Within DFT (LDA), 3C-aluminium nitride (-3% uniaxial strain along [110]) (remark: without LO-TO splitting) is found to have a top zone-centre optical mode of 694 cm^-1. Experiment gives AlN (F-43m) a highest zone-centre phonon of 646 cm⁻¹ (film, infrared spectroscopic ellipsometry).
ordered MgS0.25Te0.75 (#156) was studied in r2SCAN+D3(BJ), where its V/N equals 30.2 Å^3/atom.
Within DFT-HSE06, FeSi-type ruthenium monosilicide (#198) (-1.5% uniaxial strain along [001]) (remark: without LO-TO splitting) is found to have a top zone-centre optical mode of 463 cm^-1.
Within PET-OMat-S (machine-learned potential), MoNi2Si2 (P4/mbm) is found to have a C44 of 76.52 GPa, a ν_VRH of 0.287, a polycrystalline longitudinal sound velocity of 6.801 km/s, a transverse acoustic velocity v_T in polycrystalline form of 3.718 km/s and a θ_D^el of 537.0 K.
ordered Rb0.75K0.25H (#65) was studied in r2SCAN+D3(BJ), where its V/N equals 25.2 Å^3/atom.
Within PET-OMAD-S (machine-learned potential), the Zr-V-Zn compound Zr3V2Zn (#123) (remark: not the ground state) is found to have a formation enthalpy of 0.03 eV per atom.
InSrClBr2 (#11) was studied in DFT-PBEsol, where its θ_D^el equals 133.8 K.
the Ta-Pd-In compound TaPd6In (#123) was studied in DFT-PBEsol, where its average DOS within approximately ±0.2 eV of the Fermi level equals 0.122 states/eV per atom, its shear modulus (VRH average) equals 89.50 GPa, its Young's modulus (Voigt–Reuss–Hill average) equals 233.4 GPa, its C11 equals 292.4 GPa, its C12 equals 157.1 GPa and its C13 equals 152.3 GPa.